compound; symmetry; measured; method; remark; mean atomic volume [Å³ per atom]
cubic Na₃TlTe₃; No. 221; -; MACE-MPA-0 (machine-learned potential); -; 36.5
Zn3STe2; P3m1; -; PBEsol; -; 25.0
orthorhombic thallium fluoride; No. 57; volume = 21.68 Å³/atom (diffraction); rev-vdW-DF2; -; 21.5
Fe3Ir4In; Pmmm; -; PBEsol; -; 14.1
tetragonal Sn₅C₄Ge; No. 82; -; PBE; -; 18.6
orthorhombic AgMg₂GaSe₂S₂; No. 31; -; PBEsol; -; 23.4
TaNbO5; Pmn21; -; PBE; -; 14.2
monoclinic Ge₂BiSbTe₅; No. 8; -; PBEsol; -; 30.5
trigonal Ti₂S₂Se; No. 164; -; PBE+D3(BJ); -; 21.9
As2S2Te; I41md; -; PBEsol+D3; doubtful: it relaxed to a cell whose proportions differ from the given one's by over 8%; 23.3
hexagonal NbSeTe; No. 186; -; rev-vdW-DF2; -; 25.3
monoclinic Nb₂O₅ (niobium pentoxide); No. 10; Nb2O5 (C2/c): volume = 11.91 Å³/atom (diffraction); PBEsol; -; 13.7
wurtzite ZnTe; P63mc; volume = 27.59 Å³/atom (diffraction); MACE-MPA-0 (machine-learned potential); -; 29.9
rhombohedral In₄AlAs₂Sb₃; No. 160; -; r²SCAN; -; 31.3
rhombohedral Pb₂ZrHfO₆; No. 160; -; r²SCAN; -; 14.5
monoclinic Ti₃CN₂; No. 12; -; r²SCAN; -; 9.7
cubic Li₃Mg₅; No. 229; -; MEAM (force field); -; 21.1
monoclinic K₄AgAuAs₂; No. 12; -; PBE; -; 30.6
orthorhombic TiIrSi₂; No. 31; -; PBE; -; 14.3
orthorhombic AsN (arsenic nitride); No. 36; -; LDA; -; 13.6
rhombohedral Sn₂CGe; No. 160; -; PET-MAD-S 1.6 (machine-learned potential); -; 21.9
Rb2AgSbCl6; Fm-3m; -; r²SCAN; -; 29.9
orthorhombic RuV₂WO₁₀; No. 31; -; PET-OMat-S (machine-learned potential); -; 16.7
ZrN; P63/mmc; ZrN (Fm-3m): volume = 11.99 Å³/atom (diffraction); PBE; -; 12.2
rhombohedral TiRuO₃; No. 161; -; PBE; -; 10.4
ZnCd2WN4; Pc; -; PET-OMat-S (machine-learned potential); -; 14.7
tetragonal NaAlSi; No. 129; volume = 21.03 Å³/atom (diffraction); PET-MAD-S 1.6 (machine-learned potential); -; 20.6
trigonal PtOS; No. 156; -; r2SCAN+rVV10; -; 14.2
monoclinic GeSiN₂O; No. 4; -; MACE-MPA-0 (machine-learned potential); -; 13.2
TaNbN2; Pmm2; -; r²SCAN; -; 10.8
tetragonal Ca₂Pb₃Sb₃; No. 115; -; PET-OMat-S (machine-learned potential); -; 29.4
triclinic HgZn₃S₂Se₂; No. 1; -; PET-OMat-S+D3(BJ) (machine-learned potential); -; 22.5